First-principles data

tetragonal As1 Ca1 Rb1 [P4/nmm]
functional: strained cells' levels (r²SCAN, without spin-orbit coupling)
deformation potential constant for holes: 2.3 eV

orthorhombic Hf1 Se5 [Cmcm]
functional: r²SCAN+D4
E_form: -0.8 eV/atom

rhombohedral Ca1 Co1 F6 [R3̄]
functional: r²SCAN+U+rVV10
remark: without scattering by spins
lattice thermal conductivity along the a axis at 300 K from the Boltzmann transport equation with r2SCAN+U: 1.61 W m⁻¹ K⁻¹
lattice contribution to the thermal conductivity along b at 300 K (Peierls–Boltzmann equation, r2SCAN with a Hubbard U correction): 1.61 W m⁻¹ K⁻¹
r²SCAN+U Boltzmann transport lattice thermal conductivity κ_lat along [001] at 300 K: 2.25 W m⁻¹ K⁻¹
average lattice thermal conductivity of the isotopically pure crystal at 300 K (BTE, r2SCAN+U): 1.82 W m⁻¹ K⁻¹
lattice thermal conductivity along the most conductive direction at 300 K (BTE, r2SCAN+U): 2.25 W m⁻¹ K⁻¹

orthorhombic Bi1 La1 Sn1 (1 3 1) surface [Cmcm]
functional: r²SCAN+rVV10
surface energy γ: 0.9 J/m^2

orthorhombic Be2 Mg1 Te3 [Cmc2₁], temperature: 900, bands: hse06, carriers: electrons, doping: 19
functional: AMSET without the carriers' screening of phonons (r²SCAN's bands fitted to HSE06's, with spin-orbit coupling)
electron mobility at 900 K (AMSET): 18 cm² V⁻¹ s⁻¹
second-best-axis μ_n at 900 K computed with AMSET: 21 cm² V⁻¹ s⁻¹
Fröhlich scattering fraction for electrons in the impurity-free crystal at 900 K: 85 %
electron POP scattering rate at 900 K (undoped crystal): 137.8 per ps
electron mobility at n = 10¹⁹ cm⁻³ and 900 K (AMSET): 14 cm² V⁻¹ s⁻¹
n-type electrical conductivity from AMSET at a carrier density of 10¹⁹ cm⁻³ and T = 900 K: 23 S/cm

double perovskite Ca₃WO₆
functional: r²SCAN, of the electrons alone, at long wavelengths
birefringence δ: 0.038
refractive index n: 2.011

La6CoPb2 [Fm-3m]
functional: r²SCAN
calculated bandgap energy: 0.0 eV

C36 ZrFe2 [P63/mmc]
functional: r²SCAN
E_form: -0.2 eV/atom
measured: ZrFe2 (Fd-3m): formation enthalpy = -75 kJ/mol (298.15 K, value recommended from a review of earlier thermodynamic measurements)

orthorhombic Ge1 Si7 Ti4 [I2₁2₁2₁]
functional: r²SCAN
volume: 14 Å³/atom

orthorhombic Cs2 Te3 [Cmc2₁]
functional: HSEsol
static relative permittivity: 10

LiTi2S4 [C2/m]
functional: r²SCAN+rVV10
E_form: -1.6 eV/atom

Sr2GaGeP [P21/m]
functional: AMSET without the carriers' screening of phonons (r²SCAN's bands fitted to HSE06's, with spin-orbit coupling)
p-type carrier mobility at 600 K computed with AMSET: 77 cm² V⁻¹ s⁻¹
(S²σ)_max for hole doping (AMSET, T = 600 K): 10.5 μW/(cm K²)
p-type Seebeck coefficient S (10¹⁹ cm⁻³, 600 K, AMSET): 266 μV/K
peak p-type ZT at 600 K with an assumed lattice thermal conductivity: 0.47
AMSET hole mobility along the second-best axis at 600 K: 22 cm² V⁻¹ s⁻¹
Fröhlich scattering rate for holes in the pristine material at 600 K: 89.2 per ps

monoclinic Ru4 U2 Y3 (1 0 1̄) surface [C2/m]
functional: r²SCAN
work function: 2.8 eV

cubic Cu2 In1 Tb1 (2 1 1) surface [Fm3̄m]
functional: PBEsol
work function: 3.7 eV

triclinic Ba8 Ga1 In2 [P1̄]
functional: r²SCAN
net magnetic moment μ: 0.1 Bohr magnetons per atom

cubic Ag1 Mg1 Sb1 (1 1 0) surface [F4̄3m]
functional: r²SCAN
surface energy γ: 0.7 J/m^2